[GGA-PBEsol] Ta4NiCo [I422], +0.5% uniaxial strain along [001]: lowest zone-center optical phonon frequency (negative if imaginary) = 71.17 cm-1
[GGA-PBEsol] ordered AgIn0.5Ga0.5O2 [P-6m2]: E_f = -1.14 eV atom⁻¹
[vdW-DF-cx] Sr3Bi2Se6 [R-3m], -1.5% uniaxial strain along [1-100], other dimensions held: theoretical min. direct gap = 0.668 eV
[PET-OMAD-S (machine-learned potential)] Hf6NiGe2 [P-62m], -0.5% uniaxial strain along [0001]: lowest zone-center optical phonon frequency (negative if imaginary) = 92.53 cm-1
[r²SCAN+rVV10] GeF4 (germanium tetrafluoride) [I-43m], at 3 GPa: V/N = 12.6 A^3/atom [measured: GeF4 (I-43m) at ambient pressure: volume 16.50 Å³/atom (diffraction)]
[r²SCAN] VTiTaC3 [C2]: V/N = 10.1 A^3/atom
[HSE06] YScGa [P4/nmm], on the lattice of YScSn: density of states within about 0.2 eV of the Fermi energy = 0.787 states/eV per atom
[LDA] ScNi4Cu [F-43m], at 4 GPa: density of states within about 0.2 eV of the Fermi energy = 0.973 states/eV per atom
[HSE06] TiSTe [P6_3mc] (remark: doubtful: it includes the strain energy of another functional's geometry): E_f = -1.15 eV atom⁻¹
[r²SCAN] ordered Cs0.5Rb0.5InI3 [Cm]: theoretical energy band gap = 2.65 eV
[r²SCAN] RuGa2 [Fddd], at 9 GPa: unit-cell parameter a = 4.654 angstrom, unit cell dimension b = 8.030 angstrom, c-axis length = 8.598 angstrom, ρ = 9.943 g/cm3, average distance from each atom to its closest neighbor = 2.530 angstrom, shortest center-to-vertex distance in the Ru coordination polyhedron = 2.530 angstrom [measured: RuGa2 (orthorhombic TiSi2 type, Fddd): a = 8.19, c = 8.712 Å (ceramic, powder XRD, on the paper's own axes)]
[r²SCAN] MgHf2C [P6_3/mmc]: unit-cell parameter a = 3.279 angstrom, c-axis length = 15.66 angstrom, ρ = 8.959 g/cm3, average distance from each atom to its closest neighbor = 2.515 angstrom, shortest interatomic distance involving Mg = 3.279 angstrom
[GGA-PBEsol] BaSnO3 [R-3]: lowest zone-center optical phonon frequency (negative if imaginary) = 99.96 cm-1, ε∞ (isotropic average) = 4.125, zero-frequency electronic refractive index (directional average) = 2.031, birefringence Δn (ne − no) = -0.078 [measured: BaSnO3 (cubic perovskite, Pm-3m): electronic permittivity 3.3 (single crystal), refractive index 2.09 (single crystal, at 600 nm)]
[r²SCAN] Sr2V2O7 (strontium pyrovanadate) [C2/m]: V/N = 16.4 A^3/atom [measured: Sr2V2O7 (P41): volume 14.50 Å³/atom (diffraction)]
[MACE-MPA-0 (machine-learned potential)] TiMoSi4C6 [Pmm2]: E_f = -0.12 eV atom⁻¹
[r²SCAN+D3(BJ)] MgAl2SiO6 [R-3]: lowest zone-center optical phonon frequency (negative if imaginary) = 253.2 cm-1, ε∞ (isotropic average) = 2.994, zero-frequency electronic refractive index (directional average) = 1.730, birefringence Δn (ne − no) = 0.001
[GGA-PBEsol] Zr2TiNbN4 [I4/mmm]: V/N = 10.9 A^3/atom
[HSE06] Ga3Al2AsSb4 [Imm2], +1.5% uniaxial strain along [010], other dimensions held (remark: without LO-TO splitting): highest-frequency Γ mode without LO–TO splitting = 344 cm-1
[GGA-PBEsol] GaAl2NAs2 [Imm2]: V/N = 18.1 A^3/atom
[PBEsol+D3(BJ)] BaIn2O4 [P6_322]: V/N = 18.7 A^3/atom [measured: BaIn2O4 (P21/c): volume 14.68 Å³/atom (diffraction)]
[HSE06] MgAl [Cmmm], on the lattice of MgZn: theoretical energy band gap = 0.00 eV [measured: unstrained MgAl (phase not stated): band gap 0 eV (metallic, no gap)]
[rVV10] delta-gallium selenide, -2% uniaxial strain along [11-20]: lowest zone-center optical phonon frequency (negative if imaginary) = 11.83 cm-1
[r²SCAN] Mg2SiO4 (magnesium orthosilicate) [Imma]: static k value = 9.7 [measured: Mg2SiO4 (forsterite, orthorhombic, Pnma): static permittivity 6.2]
[r²SCAN+D3(BJ)] Rb2CdF2Br2 [I4/mmm]: static k value = 6.1
[HSE06] MoIr2CuAl4 [P4mm]: theoretical energy band gap = 0.00 eV
[r²SCAN] LuY3Ag2 [P4/mmm]: ρ = 6.898 g/cm3, average distance from each atom to its closest neighbor = 3.201 angstrom, unit-cell parameter a = 3.599 angstrom, c-axis length = 12.22 angstrom, average nearest-neighbor distance at the 12-coordinate Lu site = 3.554 angstrom
[DD-r²SCANH] MnTe [I-4m2]: highest spin magnetic moment among all atomic sites = 4.600 μ_B [measured: MnTe (NiAs type, P63/mmc): ordered moment 5 μB (for Mn)]
[HSE06] TeO2 (tellurium dioxide) [Fdd2], at 15 GPa (remark: doubtful: two programs disagree under PBEsol): unit cell dimension b = 10.19 angstrom
[WC] CuSnTe2 [R-3m]: density of states within about 0.2 eV of the Fermi energy = 0.387 states/eV per atom, mean Fermi velocity ⟨vF⟩ = 7.724 10⁵ m/s
[r²SCAN] CaRuPtSi2 [I-4m2]: bulk resistivity × MFP, c direction = 14.09 10⁻¹⁶ Ω m²
[PET-OMat-S (machine-learned potential)] MoPt4 [I4/m]: GH = 100.2 GPa, modulus of elasticity (Hill average) = 266.1 GPa, elastic modulus C11 = 366.7 GPa, elastic modulus C12 = 188.4 GPa, elastic modulus C13 = 214.2 GPa, elastic modulus C33 = 354.1 GPa
[HSE06] pyrite-type silica: theoretical energy band gap = 6.64 eV [measured: SiO2 (amorphous, fused silica): band gap 8.9 eV]